When cubic spinel cadmium indium oxide is calculated with revPBE+D3, the formation energy is -1.4 eV/atom.
When K2Sn2S5 in C2/c is calculated with HSEsol, the calculated band gap is 2.4 eV. Experimentally, it has a band gap of 2.36 eV (monoclinic).
When YGa2 in P6/mmm is calculated with revPBE, the formation energy is -0.6 eV/atom. In the lab, it shows a formation enthalpy of -204 kJ/mol (give or take 0.024, by direct synthesis calorimetry).
We ran DFT-PBEsol on europium oxysulfate in C2/c and found that its longitudinal speed of sound is 5.14 km/s, its transverse speed of sound is 2.58 km/s and its Debye temperature is 373 K. Measurements on it find a Debye temperature of 360 K (powder, calorimetric, common value for Y, La and Eu compounds, +/-50 K, heat-pulse calorimetry).
We ran RPA on SrB4O7 in Pmn21 (on the r2SCAN structure) and found that its cohesive energy is 6.30 eV per atom.
When sodium triborate in P2_1/c is calculated with B3LYP, the formation energy is -2.6 eV/atom. Experiment gives it a formation enthalpy of -2299.1 kJ/mol (monoclinic, 298 K).
We ran vdW-DF2 on scheelite calcium tungsten oxide and found that its volume is 14 Å³/atom. Experimentally, it has a volume of 13.04 Å³/atom (298 K, diffraction).
We ran DFT (LDA) on Na2Ti2Sb2O in I4/mmm and found that its spin moment of Ti is 0.00 μB.
When perovskite potassium copper trifluoride in I4/mcm is calculated with PBE+D3, the calculated least direct gap is 0.36 eV.
When rock-salt calcia is calculated with revTPSS, the elastic constant C33 is 221 GPa, the elastic constant C44 is 76.1 GPa and the elastic constant C66 is 76.1 GPa. In experiments on CaO (Fm-3m), the C44 is 80.03 GPa (lime, single crystal, 298 K).
When Ba3MgSb2O9 in P6_3/mmc is calculated with r2SCAN+rVV10, the calculated band gap is 3.9 eV.
When tetragonal perovskite barium titanium oxide is calculated with DFT-PBE, the formation energy is -3.1 eV/atom. Measurements on it find a formation enthalpy of -1659.8 kJ/mol (298 K).